DFT results

Formula, Space group, Case, observed, Method, Remark, Calculated smallest direct gap [eV]
HfPtS4, P3m1, -, -, HSE06 hybrid DFT, -, 2.298
HfZrS4, -, "sheet, +3% biaxial strain in its plane", -, DFT-LDA, -, 1.432
monoclinic Zn3S2Se, Cm, -, -, r2SCAN meta-GGA, -, 2.289
hexagonal tungsten molybdenum selenide (WMoSe4), P-6m2, -, "WMoSe4 (alloy, P63/mmc): smallest direct gap = 1.6 eV (80 K, reflectance)", GW (G0W0 from PBE), -, 1.794
orthorhombic SnHf2GeO8, Cmmm, +0.5% (001) biaxial strain, -, GGA-PBE, -, 1.809
monoclinic Ga2In4P5As, Pm, +2% (100) biaxial strain, -, HSE06@PBE, -, 0.938
monoclinic sodium carbonate, C2/m, +1.5% (001) biaxial strain, -, PBE0@PBE, -, 6.449
Suzuki-type MgLi6Cl8, Fm-3m, -, -, GGA-PBEsol, -, 6.032
SrGaGeH, P3m1, +2% biaxial strain in the (10-10) plane, -, GW (G0W0 from LDA), "doubtful: the step to a band edge, which was taken from another method's bands, may not hold here", 0.455
rhombohedral scandium yttrium aluminum oxide (Sc2YAlO6), R3, -, -, GGA-PBE, -, 4.533
rhombohedral yttrium aluminum nitride (YAl4N5), R-3m, +2% (10-10) biaxial strain, -, WC, -, 1.186
tetragonal aluminum gallium arsenide (AlGaAs2), P-4m2, "under biaxial strain of +1.6% in the (001) plane, other dimensions fixed", -, GGA-PBEsol, -, 0.795
Ge3Si, C2/m, -, -, HSE06 hybrid DFT, -, 1.063
γ-TaNO, -, +1.6% (001) biaxial strain, "unstrained TaNO (C2/m): smallest direct gap = 2.59 eV (powder, optical)", rSCAN, -, 2.789
rhombohedral potassium sodium iodide (KNaI2), R-3m, -3% (0001) biaxial strain, -, r²SCAN0, -, 5.897
CO2, P42/mnm, at 4 GPa, -, GGA-PBEsol, -, 1.286
monoclinic yttrium scandium indium nitride (YScInN3), Pm, -, -, HSEsol, -, 2.327
orthorhombic magnesium zirconium titanium oxide (MgZrTiO5), Amm2, applied [100]–[010] shear of +1.5%, -, HSE06 hybrid DFT, -, 4.871
rhombohedral GaBN2, R3m, -, -, DFT-LDA, -, 3.497
Ge2SnN4, P21/m, -, -, GGA-PBEsol, -, 1.156
trigonal scandium aluminum antimonide (ScAlSb2), P3m1, -, -, HSE06 hybrid DFT, -, 1.951
Ge11Si, Cm, -, -, HSE06 hybrid DFT, -, 0.589
trigonal Ga8TeSe7, P3m1, [11-20] axis strained uniaxially by +0.5%, -, PBE+D3(BJ), -, 0.495
Na2PdH4, I4/mmm, -, -, HSE06@PBE, -, 3.454
trigonal indium aluminum nitride (InAlN2), P3m1, -, "Al0.5In0.5N (alloy, wurtzite, P63mc): optical gap = 2.56 eV (film, sputtered on sapphire, degenerate n-type 10^20-10^21 cm-3, Burstein-Moss shifted)", revPBE, -, 0.858
monoclinic Ge2SiN4, Cc, applied [100]–[010] shear of +1.2%, -, GLLB-SC, -, 3.924
MoS2, -, "sheet, on the lattice of MoSe2", -, HSE06 hybrid DFT, -, 1.786
tetragonal indium gallium aluminum nitride (InGaAl2N4), I-4, "uniaxial ε_[100] = +2.4%, ε⊥ = 0", -, DFT-LDA, -, 2.085
BaSr2Zr3O9, P4/mmm, on the lattice of BaSr2Ti3O9, -, mBJ, -, 4.649
rhombohedral PbSiAs2, R3m, -, -, HSE06 hybrid DFT, -, 0.763
Ga3AlP4, Cm, -, -, r2SCAN meta-GGA, -, 2.188
Nb2O5, Cmmm, +2.4% uniaxial strain along [100], "unstrained Nb2O5 (orthorhombic, Pbam): band gap = 3.5 eV", GGA-PBE, -, 2.163